Within GW (G₀W₀@PBE), zinc-blende ZnSe (F-43m) (+2% biaxial strain in the (111) plane) is found to have a calculated band gap of 2.11 eV. Experiment gives unstrained ZnSe (F-43m) a band gap of 2.6 eV (0 K). rhombohedral ordered Al0.5In0.5N (R-3m) (with the lattice vectors of ScInN2) was studied in HSE06 hybrid DFT, where its calculated band gap equals 1.83 eV. Experimentally, Al0.5In0.5N (alloy, wurtzite, P63mc) has an optical gap of 2.56 eV (film, sputtered on sapphire, degenerate n-type 10^20-10^21 cm-3, Burstein-Moss shifted). cubic InSc3C (Pm-3m) (with the lattice vectors of Ti3InC) was studied in DFT-LDA, where its calculated band gap equals 0.00 eV. Within PBE0, β-AgI (P63mc) is found to have a calculated band gap of 2.72 eV. In experiments on AgI (P63mc), the band gap is 2.8 eV (wurtzite, 300 K). Within GW (G₀W₀@PBE), wurtzite BP (P63mc) (uniaxial strain ε = +3% along [0001]) is found to have a calculated band gap of 1.71 eV. As measured, unstrained BP (F-43m) has a band gap of 2.0 eV (300 K). Within GW (G₀W₀@PBE), 2H-AgInO2 (P63/mmc) is found to have a calculated band gap of 1.50 eV. As measured, AgInO2 (α, delafossite, R-3m) has a band gap of 1.9 eV. rock-salt NaBr was studied in GW (G₀W₀@LDA), where its calculated band gap equals 6.61 eV. As measured, it has a band gap of 7.1 eV. MoRhAl2 (P4/mmm) was studied in DFT (PBE), where its calculated band gap equals 0.00 eV. Within DFT (PBE), tetragonal AlTi (I41/amd) is found to have a calculated band gap of 0.00 eV. Measurements on AlTi (phase not stated) find a band gap of 0 eV (metallic, no gap). Within PBE0@PBE, B1 BaSe is found to have a calculated band gap of 3.43 eV. As measured, BaSe (Fm-3m) has a band gap of 3.7 eV. Within DFT (PBE), rock-salt CsF is found to have a calculated band gap of 5.29 eV. Experiment gives it a band gap of 9.9 eV. Within DFT-LDA, half-Heusler MgPtSb (F-43m) is found to have a calculated band gap of 0.00 eV. Within HSE06@PBE, wurtzite InP (P63mc) is found to have a calculated band gap of 1.40 eV. Experimentally, InP (P63mc) has a band gap of 1.42 eV (nanostructure, 300 K, photoluminescence). Within revPBE, rutile GeO2 (P42/mnm) ((001)-plane biaxial strain: +1.5%) is found to have a calculated band gap of 1.29 eV. Measurements on unstrained GeO2 (rutile, P42/mnm) find a band gap of 4.68 eV. Within RPBE, cuprite Cu2O is found to have a calculated band gap of 0.59 eV. In experiments on it, the band gap is 2.2 eV (direct). wurtzite AlN (P63mc) (+1% biaxial strain in the (10-10) plane, other dimensions held) was studied in HSE06+D3(BJ), where its calculated band gap equals 5.38 eV. In the lab, unstrained AlN (2H, P63mc) shows a band gap of 6.2 eV (300 K). Within HSE06@PBE, zinc-blende ZnTe is found to have a calculated band gap of 2.20 eV. Experimentally, it has a band gap of 2.26 eV (bulk). Within GW (G₀W₀@PBEsol), zinc-blende AlAs ((111)-plane biaxial strain: +2%) is found to have a calculated band gap of 1.82 eV. Measurements on unstrained AlAs (F-43m) find a band gap of 2.16 eV (approximate). 2H-SnS2 (+1% (0001) biaxial strain, out-of-plane dimension fixed) was studied in r2SCAN0, where its calculated band gap equals 2.87 eV. Experiment gives SnS2 (P-3m1) a band gap of 2.2 eV (n-type). rhombohedral TaNaN2 (R-3m) ((11-20)-plane biaxial strain: -2.4%) was studied in GLLB-SC, where its calculated band gap equals 2.39 eV. Within HSE03, chalcopyrite AlAgS2 (I-42d) is found to have a calculated band gap of 2.90 eV. Measurements on it find a band gap of 3.13 eV (single crystal, room-temperature gap). rock-salt RbI (Fm-3m) was studied in GW (G₀W₀@PBE), where its calculated band gap equals 6.20 eV. When it is measured, the optical gap is 5.7 eV (lowest absorption peak). Within DFT (PBE), tetragonal AlPt2Ti (P4mm) is found to have a calculated band gap of 0.00 eV. BaB6 (Pm-3m) was studied in DFT (PBEsol), where its calculated band gap equals 0.00 eV. AlBN2 (Pm) was studied in HSE06@PBE, where its calculated band gap equals 2.77 eV. Within DFT (PBE), antifluorite Be2C (at p = 15 GPa) is found to have a calculated band gap of 1.20 eV. Within DFT (PBEsol), trigonal ordered AlP0.5As0.5 (P3m1) ((0001)-plane biaxial strain: +1.2%) is found to have a calculated band gap of 1.57 eV. Within DFT (PBEsol), rock-salt TlBr is found to have a calculated band gap of 1.82 eV. When TlBr (CsCl type, Pm-3m) is measured, the band gap is 2.68 eV (indirect). Within DFT (PBEsol), rock-salt NaF (Fm-3m) is found to have a calculated band gap of 6.19 eV. In the lab, it shows a band gap of 11.6 eV (NaCl structure). Within HSE06@PBE, matlockite-type PbFBr is found to have a calculated band gap of 3.43 eV. Within WC, trigonal CaAs2O6 (P-31m) (with the lattice vectors of CaSb2O6) is found to have a calculated band gap of 1.52 eV. cubic ZnS (uniaxially strained by +2% along [110], zero transverse strain) was studied in HSE06@PBE, where its calculated band gap equals 3.26 eV. When unstrained ZnS (cubic, F-43m) is measured, the band gap is 3.68 eV (298 K).